Simulation summary

According to GGA-PBEsol, the Sc-Cr-Ag compound Sc$_2$CrAg (P4/mmm) has a D(E) averaged from about 0.2 eV below to about 0.2 eV above E$_F$ of 0.905 states/eV per atom, an average Fermi velocity of 2.807 10⁵ m/s, a near-E$_F$ spin polarization of -43.64 % and a largest local spin magnetic moment μ$_{spin}$ of 2.103 μB. According to r²SCAN+SOC, the Ir-Cu-Ag compound IrCu$_4$Ag (P3m1) (+3% uniaxial strain along [11-20], other dimensions held) (remark: doubtful: the average over energy may be far from the value at the Fermi level itself, and can even change the other way) has a D(E) averaged from about 0.2 eV below to about 0.2 eV above E$_F$ of 0.481 states/eV per atom. At the vdW-DF2 level, tantalum diselenide (TaSe$_2$) (R$\bar{3}$m) (+2.4% uniaxial strain along [1-100]) shows an average volume per atom of 26.1 A^3/atom. In experiments on unstrained TaSe2 (P63/mmc), the volume is 21.58 Å³/atom (diffraction). According to WC, FeSn2 (I4/mcm) (-2.4% biaxial strain in the (001) plane) has a D(E) averaged from about 0.2 eV below to about 0.2 eV above E$_F$ of 0.537 states/eV per atom, a near-E$_F$ spin polarization of -33.26 %, a largest local spin magnetic moment μ$_{spin}$ of 1.501 μB, a ΔE vs. the undeformed cell of 14.69 meV/atom and a mean in-plane stress σ$_∥$ (positive = tensile) of -5.569 GPa. As measured, unstrained FeSn2 (I4/mcm) has an ordered moment of 1.7 μB (for Fe, 5 K, magnetic structure in MAGNDATA). According to HSE06 hybrid DFT, Cu$_2$P$_4$SiSn (I$\bar{4}$) has a calculated E$_{gap}$ of 0.00 eV. According to r2SCAN meta-GGA, the yttrium lutetium gold oxide YLuAu$_4$O$_8$ (I$\bar{4}$) has a D(E) averaged from about 0.4 eV below to about 0.4 eV above E$_F$ of 0.535 states/eV per atom. According to SCAN+rVV10, O$_4$SiSn (P312) (+1.5% biaxial strain in the (0001) plane) (remark: doubtful) has a directional harmonic mean hole mass ⟨1/m$_h$*⟩⁻¹ of 4.275 m_e. At the GGA-PBEsol level, HgSnBi2 (Pmmn) shows a D(E) averaged from about 0.2 eV below to about 0.2 eV above E$_F$ of 0.492 states/eV per atom. According to r²SCAN+rVV10, FePd2Ni5 (I4/mmm) has a net magnetization of 0.88 μB per atom. According to OFR2, the rubidium lithium cadmium fluoride Rb$_2$LiCdF$_6$ (Fm$\bar{3}$m) (remark: doubtful: it includes the strain energy of another functional's geometry) has a formation energy of -2.36 eV per atom. At the r2SCAN meta-GGA level, ScHOSe (P21/m) shows a calculated E$_{gap}$ of 1.68 eV. According to r2SCAN meta-GGA, the indium thallium aluminum antimonide In$_2$Tl$_2$Al$_3$Sb$_7$ (R3m) has an average volume per atom of 33.3 A^3/atom. At the SevenNet-0 (machine-learned potential) level, CLu$_5$Se$_4$ (I4/m) (remark: without LO-TO splitting) shows a maximum zone-center phonon frequency (no LO-TO splitting) of 459 cm^-1. At the HSE06 hybrid DFT level, mercuric telluride (HgTe) (P6$_4$22) shows a formation energy of -0.17 eV per atom. Experimentally, HgTe (F-43m) has a formation enthalpy of -33.9 kJ/mol (298 K). At the GFN1-xTB (tight binding) level, the zirconium niobium selenide Zr$_3$NbSe$_8$ (P$\bar{6}$m2) (remark: doubtful: it relaxed to a cell whose proportions differ from the given one's by over 8%) shows a lowest ω$_{opt}$(Γ) (< 0 if imaginary) of -35.41 cm^-1. According to r2SCAN meta-GGA, europium hydride chloride (EuHCl) (P4/nmm) has an average volume per atom of 18.6 A^3/atom. According to LAK, Ga4SbP3 (P63mc) has an average volume per atom of 23.1 A^3/atom. At the GGA-PBEsol level, FePtPdNi (Pmm2) shows a calculated E$_{gap}$ of 0.00 eV. At the vdW-DF-C09 level, BrGa$_2$I (C2/m) (-1.6% biaxial strain in the (001) plane) shows a calculated E$_{gap}$ of 0.53 eV. According to MS0, Sc2Al2GaN5 (R-3m) has an average volume per atom of 9.8 A^3/atom. According to r²SCAN+rVV10, Ba2PdTe (R-3m) has a directional harmonic mean hole mass ⟨1/m$_h$*⟩⁻¹ of 0.240 m_e. According to GGA-PBEsol, the strontium ruthenium platinum silicide Sr$_2$RuPt$_3$Si$_4$ (P$\bar{4}$m2) has an elastic constant C$_{33}$ of 182.2 GPa, an elastic constant C$_{44}$ of 69.16 GPa, a Poisson's ratio (Voigt–Reuss–Hill average) of 0.298, a longitudinal wave velocity of the polycrystalline aggregate of 4.854 km/s, a polycrystalline transverse sound velocity of 2.602 km/s and a θ$_D$ from the mean sound velocity of 332.0 K. At the DFT-LDA level, the Zr-Zn-Sn-Al compound ZrZnSnAl (Pmmm) shows an average volume per atom of 17.7 A^3/atom. At the HSE06 hybrid DFT level, Sr3Ga2Cu2O5Se2 (I4/mmm) shows a calculated minimum direct band gap of 1.097 eV. According to mBEEF, C$_2$H$_6$Zn (P2$_1$/c) has a conduction-band effective mass of 0.66 m_e. According to r²SCAN+D4, La$_2$STe$_2$ (R$\bar{3}$m) (+3% biaxial strain in the (0001) plane, other dimensions held) has a conduction-band effective mass of 0.80 m_e. According to HSE06 hybrid DFT, Sr2Cu2MgO2Se2 (I4/mmm) has an average volume per atom of 16.9 A^3/atom. According to MACE-MPA-0 (machine-learned potential), the Ta-Ni-Ag-Al compound TaNiAgAl (F$\bar{4}$3m) (remark: without LO-TO splitting) has a maximum zone-center phonon frequency (no LO-TO splitting) of 248 cm^-1. At the TASK level, HgSSe$_3$Zn$_3$ (Cm) shows a calculated E$_{gap}$ of 1.80 eV. According to r2SCAN meta-GGA, NbSe$_7$TeW$_3$ (P3m1) (-3% uniaxial strain along [1-100]) has a D(E) averaged from about 0.4 eV below to about 0.4 eV above E$_F$ of 0.254 states/eV per atom. According to optPBE-vdW, the Sc-Rh-Ga compound ScRh$_2$Ga$_4$ (R$\bar{3}$m) has an average volume per atom of 16.6 A^3/atom. At the GGA-PBEsol level, Ge$_3$O$_8$Pb (C2/m) (-1.6% uniaxial strain along [010]) shows a directional harmonic mean hole mass ⟨1/m$_h$*⟩⁻¹ of 1.464 m_e, a ΔE vs. the undeformed cell of 2.864 meV/atom and a uniaxial stress (+ tensile, − compressive) of -5.412 GPa.